Calculated properties

When SiO2 (P3121) is measured, the band gap is 9.0 eV (quartz, approximate). Within r2SCAN, alpha-quartz silicon dioxide (space group P3₁21) is found to have a theoretical band gap of 6.6 eV.

Experiment gives Al0.75Ga0.25N (alloy, wurtzite, P63mc) a band gap of 5.25 eV (film, 300 K, deep-UV photoluminescence). Al3 Ga1 N4 (space group P3m1) (+3% equibiaxial strain in (0001)) was studied in PW91, where its theoretical band gap equals 2.8 eV.

Experiment gives unstrained PbCl2 (orthorhombic, Pnma) a band gap of 4.88 eV (298 K). Within HSE06, PbCl₂ (lead dichloride) (space group Fm3̄m) (+3% uniaxial deformation along [110]) is found to have a theoretical band gap of 4.4 eV.

Within PBEsol, Cu1 F8 Ir1 (space group Imm2) (-0.75% uniaxial deformation along [100]) (remark: doubtful: the gap is so narrow that the bands may be crossed or inverted) is found to have a theoretical band gap of 0.1 eV.

Within PBE, Ag2 Cl6 Re1 (space group R3̄) (-2.4% equibiaxial strain in (0001)) is found to have a theoretical band gap of 0.7 eV.

Mg4 Se3 Te1 (space group P4̄3m) was studied in PBEsol, where its theoretical band gap equals 2.0 eV.

Within TPSS, Ga2AlNAs2 (space group P3m1) (+1.5% biaxial strain in the (0001) plane, other dimensions held) is found to have a theoretical band gap of 0.0 eV.

As measured, HfO2 (phase not stated) has a band gap of 6.0 eV. Within PBE, HfO2 (space group Pca21) is found to have a theoretical band gap of 4.5 eV.